Computed values

When NiAl3Ge (space group R3m, rhombohedral) is calculated with r²SCAN, the enthalpy of formation is -0.32 eV per atom.
We ran r²SCAN+rVV10 on Zn3O2Te (space group P2_1, monoclinic) and found that its enthalpy of formation is -1.21 eV per atom.
We ran r²SCAN on HfSi3 (space group I4/mmm, tetragonal) and found that its enthalpy of formation is -0.16 eV per atom.
We ran r²SCAN+rVV10 on CuTi2SbO6 (space group P31m) and found that its enthalpy of formation is -2.40 eV per atom.
When VCo3Zn2 (space group P-3m1, trigonal) is calculated with r²SCAN, the enthalpy of formation is -0.05 eV per atom.
When Ge3MoSe6 (space group P-1, triclinic) is calculated with r²SCAN+rVV10, the enthalpy of formation is -0.39 eV per atom.
We ran r²SCAN on K4MoO4 (space group P-421c) and found that its enthalpy of formation is -1.74 eV per atom.
We ran r²SCAN+U on ErMg2ScO5 (space group P-1, triclinic) (spin-paired calculation) and found that its enthalpy of formation is -3.54 eV per atom.
We ran r²SCAN+rVV10 on Y2P2Se6 (space group P-1) (no spin) and found that its enthalpy of formation is -1.09 eV per atom.
We ran r²SCAN on NaTlBr2F2 (space group R-3m, rhombohedral) and found that its enthalpy of formation is -1.59 eV per atom.
When nickel diselenide (space group P-3m1, trigonal) is calculated with r²SCAN+rVV10, the enthalpy of formation is -0.34 eV per atom. When NiSe2 (Pa-3) is measured, the formation enthalpy is -108.9 kJ/mol, or -0.3762 eV/atom (298 K, quoted from Gmelin's Handbook of Inorganic Chemistry).
We ran r²SCAN+rVV10 on CrTi3Se6S2 (space group P-3m1, trigonal) and found that its enthalpy of formation is -1.16 eV per atom.
When Ag3SbO3 (space group Cmc2_1, orthorhombic) is calculated with r²SCAN+rVV10, the enthalpy of formation is -0.83 eV per atom.
We ran r²SCAN on CrNiC (space group R-3m, rhombohedral) and found that its enthalpy of formation is 0.25 eV per atom.
When Co2TaO6 (space group P4_2/mnm, tetragonal) is calculated with r²SCAN, the enthalpy of formation is -1.87 eV per atom.
When Ba3Zn3Sc2S9 (space group C2/c, monoclinic) (spin-paired calculation) is calculated with r²SCAN, the enthalpy of formation is -1.83 eV per atom.